Computed values

Compound  Space group  System  measured  Theory  Remark  Result
InAl4P5  R3m  -1% uniaxial strain along [0001]  -  GFN1-xTB (tight binding)  -  energy relative to the unstrained cell 0.794 meV/atom; uniaxial stress, positive in tension -1.126 GPa
Rb5Sr2As3  I4/mmm, No. 139  -  -  DFT-LDA  doubtful: it includes the strain energy of another functional's geometry  formation energy -0.57 eV per atom
manganese aluminum  P4/mmm, No. 123  -  -  revTPSS  -  net magnetic moment 1.17 μB per atom
Na4SnO3  Cc, No. 9  biaxial ε∥ = -0.8%, (100) plane  -  r2SCAN meta-GGA  -  volume 16.3 Å³ per atom
InAuSb2  P3m1, No. 156  -  -  SevenNet-l3i5 (machine-learned potential)  doubtful: it relaxed to a cell whose proportions differ from the given one's by over 8%  lowest optical phonon at the zone centre (negative if imaginary) 20.85 cm⁻¹
HfCl4  P2/c  -1% uniaxial strain along [001]  -  PBE+D3(BJ)  -  longest distance from Cl to its first shell of neighbours 2.649 Å; mean transverse strain 0.274 %
CuAu-ordered Ga2PAs  P-4m2, No. 115  -  GaP0.5As0.5 (alloy, F-43m): smallest direct gap = 2.04 eV (polycrystal, 1e+17 carriers per cm³, 300 K, electroreflectance)  GW (G0W0 from PBE)  -  calculated smallest direct gap 1.878 eV
hafnium nitride  P63/mmc, No. 194  ε_[0001] = +3.6%, uniaxial  unstrained HfN (Fm-3m): volume = 11.53 Å³/atom (diffraction)  r2SCAN meta-GGA  -  volume 11.8 Å³ per atom